Simulation summary

[r2SCAN+D3(BJ)] rhombohedral CS₁₄ in R-3m, no. 166, external pressure of 4 GPa: cell volume per atom = 21.1 Å³/atom [observed: CS14 (R-3m) at ambient pressure: volume 25.30 Å³/atom (diffraction)]
[rev-vdW-DF2] monoclinic SbTeSe₄ in C2/c, no. 15: cell volume per atom = 26.8 Å³/atom
[WC] cubic Ge₃Sn in Fm-3m, no. 225: cell volume per atom = 20.3 Å³/atom
[r²SCAN] tetragonal Ga₂Te₃ in I4₁md, no. 109: cell volume per atom = 35.5 Å³/atom
[r²SCAN] tetragonal Cs₂IrCl₂Br₄ in I4/mmm, no. 139: cell volume per atom = 33.0 Å³/atom
[r²SCAN] rutile PbO₂, ε_biax = +1% in the (110) plane: cell volume per atom = 14.4 Å³/atom [observed: unstrained PbO2 (P42/mnm): volume 13.88 Å³/atom (diffraction)]
[r²SCAN] cubic Mn₄N in Pm-3m, no. 221, ε_biax = +1.5% in the (110) plane (remark: doubtful): cell volume per atom = 12.9 Å³/atom [observed: unstrained Mn4N (Pm-3m): volume 11.57 Å³/atom (diffraction)]
[r²SCAN] trigonal Ba₃Mn₂FeO₉ in P3m1, no. 156, ε_biax = -0.75% in the (0001) plane: cell volume per atom = 12.1 Å³/atom
[GGA-PBEsol] orthorhombic Cs₂PdSe₂ in Immm, no. 71: cell volume per atom = 31.2 Å³/atom
[HSE06+D3(BJ)] hexagonal NiO₂ in P6₃mc, no. 186: cell volume per atom = 9.7 Å³/atom
[r2SCAN+rVV10] Zr2CoZn in P4/mmm (remark: not the ground state; doubtful): cell volume per atom = 16.9 Å³/atom
[HSE] Cs4K2SbP in P-6m2: cell volume per atom = 47.0 Å³/atom
[SevenNet-l3i5 (machine-learned potential)] trigonal Ti₅Ir₇ in P-3m1, no. 164: cell volume per atom = 15.9 Å³/atom
[HSE06+D3] monoclinic AlGaSe₂ in Cm, no. 8: cell volume per atom = 25.3 Å³/atom
[PET-MAD-S 1.6 (machine-learned potential)] AuAgCl6 in P312, +0.75% biaxial strain in the (0001) plane: cell volume per atom = 23.9 Å³/atom
[GGA-PBEsol] ScGaO3 in C2/c: cell volume per atom = 11.7 Å³/atom
[r²SCAN] hexagonal Zr₆CrSb₂ in P-62m, no. 189, uniaxially strained by -0.5% along [1-100]: cell volume per atom = 21.5 Å³/atom
[r²SCAN] monoclinic Cs₂K₂Zn₄Sb₃P in Cm, no. 8: cell volume per atom = 32.0 Å³/atom
[r²SCAN] rhombohedral Pb₂Sn₂ZnS₅ in R3m, no. 160 (remark: doubtful: it relaxed to a cell whose proportions differ from the given one's by over 8%): cell volume per atom = 24.9 Å³/atom
[HSE] Hg2MgTe3 in I4/mmm: cell volume per atom = 27.7 Å³/atom
[r²SCAN] trigonal AlIn₂N₂P in P3m1, no. 156: cell volume per atom = 16.6 Å³/atom
[PET-OMat-S (machine-learned potential)] orthorhombic Ge₃SeTe₂ in Pmmn, no. 59, uniaxially strained by -2.4% along [100]: cell volume per atom = 26.1 Å³/atom
[MACE-MPA-0 (machine-learned potential)] hcp Cr: cell volume per atom = 12.2 Å³/atom [observed: Cr (Im-3m): volume 11.99 Å³/atom (diffraction)]
[rVV10+U] beta-U₃O₈: cell volume per atom = 16.1 Å³/atom [observed: volume 15.27 Å³/atom (diffraction)]